{"compound": "SrBe2N2", "space_group": "I4/mcm, tetragonal", "method": "HSE06", "volume [Å³/atom]": 11.8, "measured": "volume 11.93 Å³/atom (diffraction)"}
{"compound": "Fe48Sn15As", "space_group": "Fmm2, orthorhombic", "method": "r2SCAN", "volume [Å³/atom]": 14.1}